- NaAgO₂ (space group C2/c): r2SCAN+D3(BJ) mean electron mass 1.41 electron masses
- HgSb₂ (space group P-3m1): mBEEF density of states within about 0.4 eV of the Fermi level 0.328 states/eV per atom
- RuPd₅ (space group P-62m): DFT (PBEsol) lowest optical phonon at the zone centre (negative if imaginary) 98.50 cm⁻¹
- Cd₆Te₅Se (space group Cm), (010) biaxial strain, ε = +0.75%: MACE-MPA-0 (machine-learned potential) energy relative to the unstrained cell 0.673 meV/atom, mean in-plane stress, positive in tension 0.406 GPa
- Ta₄GaSi (space group I422): DFT (PBEsol) resistivity times mean free path, ρλ (in the basal plane) 23.55 10⁻¹⁶ Ω m², resistivity times mean free path, ρλ (along c) 8.627 10⁻¹⁶ Ω m², Poisson's ratio (Hill average) 0.258, longitudinal speed of sound in a polycrystal 5.223 km/s, transverse speed of sound in a polycrystal 2.984 km/s, elastic Debye temperature 390.5 K
- Cr₅NiPt₂N₂ (space group I4/mmm): DFT (PBEsol) (remark: doubtful) bulk modulus 241 GPa
- cadmium oxide (space group Fm-3m), (110) biaxial strain, ε = -1.5%: DFT (PBEsol) density of states within about 0.2 eV of the Fermi level 0.194 states/eV per atom, mean Fermi velocity 2.307 10⁵ m/s, energy relative to the unstrained cell 3.674 meV/atom, mean in-plane stress, positive in tension -3.070 GPa
- Ga₂AlBP₄ (space group P-42m), lattice parameters set to Ga₂AlBAs₄ values: HSE06 hybrid DFT mean distance to the nearest neighbour 2.259 Å, mean distance from the P site to its first shell of neighbours 2.147 Å
- barium aluminate (space group P6₃22), +0.75% uniaxial deformation along [1-100]: B3LYP+SOC lowest optical phonon at the zone centre (negative if imaginary) 39.97 cm⁻¹
- WIr₄Al₅ (space group P4/mmm): MACE-MPA-0 (machine-learned potential) elastic constant C44 124.0 GPa, Poisson's ratio (Hill average) 0.334, longitudinal speed of sound in a polycrystal 5.329 km/s, transverse speed of sound in a polycrystal 2.658 km/s, elastic Debye temperature 370.2 K
- zinc-blende beryllium oxide: DFT-LDA volume 7 Å³ per atom [measured: BeO (P63mc): volume = 6.90 Å³/atom (diffraction)]
- Mo3S3Se2Te (space group P3m1): rVV10 elastic constant C33 48.78 GPa, elastic constant C44 6.60 GPa, Poisson's ratio (Hill average) 0.285